Computed values

With HSE, we obtain for tetragonal VIr (+5.4% shear deformation between [110] and [001]) a lowest optical phonon frequency at Γ (imaginary shown as negative) of 158.6 1/cm.

Calculations on ZrTiMoLi in F-43m with GGA-PBEsol (remark: without LO-TO splitting) yield an ω_max(Γ) of 422 1/cm.

With r²SCAN, we obtain for orthorhombic BaInGe in Pnma a mass per unit volume of 5.932 g/cm³, a mean NN distance of 2.990 Å, a lattice constant a of 7.859 Å, a lattice parameter b of 4.519 Å and a c of 10.24 Å.

Calculations on tetragonal VGeP in I4mm with LDA yield a formation energy of -0.45 eV per atom.

Calculations on rhombohedral MgCd4S5 in R3m with PET-MAD-S 1.6 (machine-learned potential) yield a formation energy of -1.00 eV per atom.

With GGA-PBEsol, we obtain for Sc6Sn2C in P-3m1 a bulk modulus K of 78 GPa.

With r2SCAN0, we obtain for monoclinic Sc5AlN6 in P2/m a theoretical direct gap E_g,dir of 2.140 eV.

Calculations on AuZn2Ga in R3m with r²SCAN yield a N(E) within ~0.2 eV of E_F of 0.281 states/eV per atom, a ħω_p (directional average) of 8.335 eV, an intraband plasma frequency ω_p (E ∥ ab) of 8.662 eV, an intraband plasma frequency ω_p (E ∥ c) of 7.639 eV, an orientation-averaged ρλ product of 9.209 10⁻¹⁶ Ω m² and a product of resistivity and electron mean free path in the ab plane of 8.592 10⁻¹⁶ Ω m².

With r²SCAN, we obtain for cubic SrLu2S4 in Fd-3m an effective mass of electrons of 0.51 m_e.

Calculations on tetragonal SrMg2Bi2 in I4/mmm with GGA-PBEsol yield a theoretical bandgap energy of 0.00 eV.

Calculations on Fe3Ge in Pm-3m (-3% uniaxial strain along [111]) with BEEF-vdW yield a V/N of 12.0 Å3/atom. In experiments on unstrained Fe3Ge (P63/mmc), the volume is 12.21 Å³/atom (diffraction).

Calculations on Fe2Ni3Au in P4/mmm (on the lattice of Fe2Ni3Cu) with r²SCAN (remark: without LO-TO splitting) yield an ω_max(Γ) of 343 1/cm.